## beta-Ge3N4 in P63/m, O substituting for N (site 1 of 2), 6.25% O
PBEsol results
remark: doubtful
theoretical largest E$_{g}$ near the Fermi energy: 1.507 eV

## Zr$_{2}$Fe$_{3}$Ga in P6$_{3}$/mmc, substitutional Sn on the Ga site, 1 in 6
r2SCAN results
DOS near E$_{F}$ (about ±0.4 eV): 0.601 states/eV per atom
spin polarisation near the Fermi level: -12.33 %
cell spin magnetic moment: 24.55 Bohr magnetons
largest atomic spin magnetic moment: 2.096 Bohr magnetons

## Pb3Se2Te in C2/c, (010) surface, 6.6 Å film
rev-vdW-DF2 results
WF: 4.64 eV

## InGaSe3 in R3m, sheet, 1 layer
LDA results
theoretical energy band gap: 0.31 eV

## Ru$_{3}$Pt in Imm2
PBEsol results
E$_{f}$: 0.05 eV per atom

## α-Bi$_{2}$Pd in C2/m, (010)-oriented surface, 8.7 Å film
PBE results
WF: 4.18 eV

## Ti$_{2}$CN in P4/mmm
optB88-vdW results
DOS near E$_{F}$ (about ±0.2 eV): 0.326 states/eV per atom
Fermi-surface average of v$_{F}$: 5.815 10⁵ m/s

## ZrGe5N8 in R-3m, neutral Zr-on-Ge antisite (4-fold site), 28-atom cell, from the pure elements
AM05 results
remark: doubtful: it includes the strain energy of another functional's geometry
ΔE$_{f}$: -2.61 eV

## CrB-type vanadium monoboride in Cmcm, (001)-oriented surface, 7.4 Å film
PBE results
surface energy: 3.85 J/m²

## Ga$_{2}$AlSb$_{3}$ in Cm
r2SCAN results
length of lattice vector a: 7.530 Å
unit-cell edge length b: 13.05 Å
c-axis lattice parameter: 4.354 Å

## TiMo$_{2}$PtS$_{8}$ in P3m1, neutral S vacancy (site 6 of 8), 36-atom cell
PBE+D3(BJ) results
remark: doubtful
DOS near E$_{F}$ (about ±0.4 eV): 0.378 states/eV per atom

## rock-salt barium oxide in Fm$\bar{3}$m, (110)-oriented surface, 7.8 Å film
PBEsol results
theoretical minimum direct energy gap: 1.880 eV
lab value: bulk BaO (NaCl type, Fm-3m): smallest direct gap = 3.98 eV (single crystal, 2 K, direct gap at X point)

## BaS2 in C2/c, (010) surface, 4.8 Å film
PBE results
ionization energy: 5.21 eV

## W$_{2}$MoS$_{3}$Se$_{3}$ in Cm
r2SCAN+rVV10 results
harmonic mean of the directional hole effective masses: 0.766 m_0

## Hf3C2N in I4/mmm
PBEsol results
lowest zone-center optical phonon frequency (negative if imaginary): 137.2 cm-1

## ZrSn$_{2}$GeO$_{8}$ in I$\bar{4}$
PBEsol results
remark: doubtful
harmonic mean of the directional hole effective masses: 2.825 m_0

## 3R-copper indium oxide, substitutional Hg on the In site, 1 in 7
PBE+D3 results
theoretical energy gap between occupied and unoccupied states: 0.000 eV

## LuScNi$_{2}$Sb$_{2}$ in R3m, neutral Ni vacancy (next to 3 Lu, 4 Sb and 1 Sc), 24-atom cell, from the pure elements
MACE-MPA-0 (machine-learned potential) results
ΔE$_{f}$: 0.85 eV

## VMo$_{3}$N$_{4}$ in P6$_{3}$/mmc
r2SCAN results
remark: doubtful: it includes the strain energy of another functional's geometry
E$_{f}$: -0.68 eV per atom

## LuIn$_{3}$ in Pm$\bar{3}$m, (111)-oriented surface, 7.8 Å film
PBE results
theoretical energy band gap: 0.00 eV
lab value: bulk LuIn3 (AuCu3 type, Pm-3m): band gap = 0 eV (a metal, no gap)

## monoclinic La4SeSO12 in C2, monoclinic
AM05 results
remark: doubtful: it includes the strain energy of another functional's geometry
E$_{f}$: -2.47 eV per atom

## boron nitride in P$\bar{6}$m2, 2D slab, 1 layer
LDA results
theoretical energy band gap: 4.51 eV
lab value: BN (P-6m2): optical gap = 5.83 eV (film, 1 layer, UV-vis absorption)

## silver, substitutional Pd impurity, 1 in 27
PBEsol results
remark: doubtful
substitution energy E$_{sub}$: -0.39 eV

## PtNiSi2 in P4mm
r2SCAN results
remark: doubtful: the average over energy may be far from the value at the Fermi level itself, and can even change the other way
DOS near E$_{F}$ (about ±0.4 eV): 0.227 states/eV per atom